Computed values

Formula; Space group; System; lab value; Functional; Remark; Result
Ti5Nb; P2/m; -; -; vdW-DF2; -; electronic DOS in a window of about ±0.4 eV centered on the Fermi energy 1.698 states/eV per atom
ordered NbWS3.5Se0.5; P3m1; -; -; WC; -; electronic DOS in a window of about ±0.4 eV centered on the Fermi energy 0.375 states/eV per atom
In2GaB7N10; P1; -; -; vdW-DF-cx; doubtful: it includes the strain energy of another functional's geometry; mixing energy relative to InGa4N5 and InB4N5 in the Cm structure 52.80 meV/atom
Nb4GeSe8; P-1; -; -; rVV10; -; electronic DOS in a window of about ±0.4 eV centered on the Fermi energy 0.545 states/eV per atom
CaGa4O7; C2/c; Ga-site Pd (Pd_Ga) (site 1 of 2), dopant: Pd, 12.5%; -; PBEsol+SOC; -; "cell spin magnetic moment 0.995 μ_B; largest single-site spin moment (m_max) 0.512 μ_B; magnitude of the largest atomic orbital magnetic moment 0.154 μ_B"
TiAgIn; C2/m; (1 0 0) surface plane, 7.1-Å-thick slab; -; HSE12; doubtful; spin polarisation of the electronic states near the Fermi level -2.73 %
CsAg3Br6; P1; neutral Ag self-interstitial (Ag_i), 30 atoms per supercell, pure elements as reference; -; LDA; doubtful: it includes the strain energy of another functional's geometry; defect formation energy -0.52 eV
RuPt3; P4/mmm; -; -; r²SCAN; -; "a 2.748 Å; lattice parameter c 7.850 Å; ρ 19.23 g cm⁻³; avg. NN distance rNN 2.707 Å; shortest interatomic distance 2.693 Å"
chalcopyrite silver gallium telluride; -; Ag-site Na (Na_Ag), on 1 of 8 sublattice sites; undoped AgGaTe2 (I-42d): band gap = 1.32 eV; HSE06; -; "calculated largest spacing between adjacent energy levels near the Fermi level 1.287 eV; calculated gap between the highest occupied and lowest unoccupied levels 1.287 eV"
La3ZnIn2; P4/mmm; (1 1 0) surface plane, 10.6-Å-thick slab; -; GGA-PBEsol; -; surface energy 0.84 J/m²
YMoO4; I41/amd; -; -; GGA-PBEsol; -; E_f -2.60 eV atom⁻¹
BaBe2N2; I4/mcm; (1 0 1) surface plane, 4.7-Å-thick slab; -; HSE06; -; calculated band gap 2.32 eV